First-principles data

At the GGA-PBEsol level, Cu2CdSnO4 in C2/m (-1% biaxial strain in the (001) plane) shows a longest distance from O to its first shell of neighbours of 2.259 Å and a strain normal to the (001) plane of 1.123 %.

According to PET-MAD-S 1.6 (machine-learned potential), HgLu in Pm-3m (at the lattice parameters of LuAu) has a bulk modulus of 117 GPa.

According to GGA-PBE, MnP-type nickel monosilicide in Pnma (-0.5% [010] uniaxial strain) has a volume of 12.2 Å³/atom. In the lab, unstrained NiSi (Pnma) shows a volume of 12.15 Å³/atom (diffraction).

At the RPBE+D3 level, GaInSeTe in R3m (biaxially strained by -1.2% in the (0001) plane) shows a calculated band gap of 0.62 eV.

According to GGA-PBE, L12 Ni3Pt in Pm-3m (remark: without LO-TO splitting) has a highest zone-center phonon of 246 cm-1.

According to WC, PbNaI3 in Pm-3m has an electron effective mass of 0.16 m_e.

At the GGA-PBE level, Al3Ga2InSb6 in P31m (-1.2% [0001] uniaxial strain) shows a lattice constant a of 7.682 Å, a lattice constant c of 7.194 Å, a density of 4.813 g/cm³, a mean distance to the nearest neighbour of 2.692 Å, a shortest distance from In to its first shell of neighbours of 2.837 Å and a longest distance from In to its first shell of neighbours of 2.837 Å.

According to DFT-LDA, VTaSi4 in P2 (biaxially strained by +1% in the (001) plane) has a lattice constant a of 4.656 Å, a lattice constant b of 12.93 Å, a lattice constant c of 4.625 Å, a density of 7.112 g/cm³, a mean distance to the nearest neighbour of 2.505 Å and a shortest distance from Si to its first shell of neighbours of 2.458 Å.

According to HSE, a freestanding sheet of hafnium diselenide has an ionization potential of 6.10 eV.

According to B3LYP, GeSi3O8 in C2 (-2% [001] uniaxial strain) has a calculated band gap of 6.94 eV.

At the GGA-PBE level, AlTiPr2O6 in R-3 (+0.5% [0001] uniaxial strain) shows a volume of 11.5 Å³/atom.

At the PBE+D3(BJ) level, Hf4SSe6Te in P3m1 (-3% [1-100] uniaxial strain) shows a mean transverse strain of 0.564 %.

At the GGA-PBEsol level, monoclinic sodium hydroxide in P21/m (biaxially strained by -1% in the (001) plane) shows an electron effective mass of 0.47 m_e.

At the MACE-MPA-0 (machine-learned potential) level, titanium orthosilicate in P-3m1 shows a shear modulus (Hill average) of 27.17 GPa, a Young's modulus (Hill average) of 75.32 GPa, an elastic constant C11 of 141.2 GPa, an elastic constant C12 of 82.81 GPa, an elastic constant C13 of 86.21 GPa and an elastic constant C33 of 218.9 GPa.

According to PET-MAD-S 1.6 (machine-learned potential), A15 IrTi3 (-0.8% [111] uniaxial strain) (remark: without LO-TO splitting) has a highest zone-center phonon of 314 cm-1.

According to MACE-MPA-0 (machine-learned potential), NbTaCs2O6 in Pmm2 (remark: without LO-TO splitting) has a highest zone-center phonon of 808 cm-1.